DFT results

Q: What does DFT-HSE06 give for AlB5N6 (#189)?
A: The calculated band gap is 4.7 eV.

Q: What does DFT-r2SCAN give for ordered W0.5Mo0.5O3 (#225) (biaxial ε∥ = +2.4%, (001) plane)?
A: The volume is 14 Å³ per atom.

Q: What does DFT-PBEsol give for Cu3Ag3Sn2 (Pmm2) (+1% biaxial strain in the (001) plane)?
A: The density of states within about 0.2 eV of the Fermi level is 0.263 states/eV per atom and the mean in-plane stress, positive in tension is 1.113 GPa.

Q: What does LAK give for ordered Mg0.75Zn0.25O (#123)?
A: The calculated band gap is 3.5 eV.

Task: estimate the DFT-PBEsol result for Nd2PdO4 (#139).
Answer: density of states within about 0.2 eV of the Fermi level 1.673 states/eV per atom, spin polarisation near the Fermi level 96.42 % and largest spin moment on one atom 2.740 μB

Q: What does rev-vdW-DF2 give for ReAg2Cl6 (R-3)?
A: The lattice constant a is 6.509 Å, the lattice constant c is 16.74 Å, the density is 4.984 g/cm³, the mean distance to the nearest neighbour is 2.409 Å, the shortest distance from Re to its first shell of neighbours is 2.370 Å and the longest distance from Re to its first shell of neighbours is 2.370 Å.
In experiments on it, a = 6.573, c = 16.731 Å (293 K, diffraction).

Q: What does DFT-PBEsol give for CuZn (#166)?
A: The density of states within about 0.2 eV of the Fermi level is 0.271 states/eV per atom and the mean Fermi velocity is 11.60 10⁵ m/s.

Task: estimate the DFT-PBEsol result for BaSrRuTiO6 (#119).
Answer: magnetic moment 0.2 μB per atom

Task: estimate the DFT-PBEsol result for B2NP (#156) (uniaxial [1-100] strain of -0.5%).
Answer: lowest optical phonon at the zone centre (negative if imaginary) 266.1 cm⁻¹

Task: estimate the SCAN result for TaW7 (C2/m).
Answer: calculated band gap 0.0 eV

Task: estimate the DFT-PBEsol result for Y2ScInN4 (#10) (remark: doubtful).
Answer: mean electronic relative permittivity 10.28 and long-wavelength refractive index (mean over directions) 3.206

Task: estimate the PET-OMat-S+D3(BJ) (machine-learned potential) result for ScInN2 (P4/mmm).
Answer: volume 12 Å³ per atom

Task: estimate the DFT-PBE result for ordered Ta0.5Nb0.5O2 (#65).
Answer: volume 12 Å³ per atom

Q: What does DFT-PBEsol give for ScRuFe2O6 (R3) (+0.75% shear strain between [0001] and [11-20])?
A: The largest spin moment on one atom is 3.509 μB, the energy relative to the unstrained cell is 0.070 meV/atom and the shear stress is 0.327 GPa.

Q: What does vdW-DF-C09 give for cadmium antimonide (#61) (biaxial ε∥ = +1.5%, (001) plane)?
A: The energy relative to the unstrained cell is 2.906 meV/atom and the mean in-plane stress, positive in tension is 1.076 GPa.

Q: What does DFT-PBE give for rock-salt gallium nitride (#225) (uniaxial [111] strain of -0.8%)?
A: The calculated band gap is 0.4 eV.
In the lab, unstrained GaN (wurtzite, P63mc) shows a band gap of 3.39 eV (298 K).